DFT results

| Crystal | Symmetry | Theory | Volume [Å³/atom] | measured |
|---|---|---|---|---|
| Mg₁₁Mn₂O₁₃ | Immm | r2SCAN+U | 9.6 | - |
| 9R-BaGeO₃ | - | r2SCAN | 13.1 | - |
| Ba3SeO6 | R-3 | r2SCAN | 15.8 | - |
| Mn₂Al | I4/mmm | r2SCAN+rVV10 | 13.3 | - |
| Si(SeO₄)₂ | C2/c | r2SCAN+rVV10 | 12.9 | - |
| B1 ZrN | - | PBEsol | 11.8 | volume = 11.99 Å³/atom (diffraction) |
| La₄Ni₃O₁₀ | I4/mmm | r2SCAN | 12.1 | La4Ni3O10 (Cmce): volume = 12.16 Å³/atom (diffraction) |
| AgIn₃Sb₂Te₂ | P4̄m2 | r2SCANh | 34.4 | - |
| La₃Au₈Al₃ | C2/m | r2SCAN | 21.2 | - |
| Sr2Bi2O2S3 | C2/m | HSE06 | 22.9 | - |
| scheelite-type RbTcO₄ | - | r2SCAN | 18.7 | volume = 18.70 Å³/atom (diffraction) |
| Pt₂Te₃ | R3̄m | rev-vdW-DF2 | 24.2 | volume = 23.54 Å³/atom (diffraction) |
| GdCu₆O₈I | Fm3̄m | r2SCAN+U | 12.6 | - |
| Sm₃Co₆Sn₅ | Immm | PBEsol | 18.0 | - |
| Hf₂GaSi | Amm2 | r2SCAN | 17.7 | - |
| SrRh₂B₂ | I4/mmm | r2SCAN | 16.0 | SrRh2B2 (Fddd): volume = 15.02 Å³/atom (diffraction) |
| Ni₂Co₃O₈ | C2/m | r2SCAN | 9.2 | - |
| Tb₃Co₂Ge₃ | Cmcm | r2SCAN | 19.2 | - |
| GaThSbO6 | P312 | r2SCAN | 13.0 | - |
| La₆TcO₁₂ | R3̄ | r2SCAN | 16.0 | - |
| Sc2PtGe | Fm-3m | r2SCAN | 18.4 | - |
| TmCuSe₂ | P3m1 | r2SCANh | 22.5 | - |
| HfTi2N | C2/m | r2SCAN | 15.1 | - |
| BiAlTeO₆ | P312 | r2SCAN+rVV10 | 12.3 | - |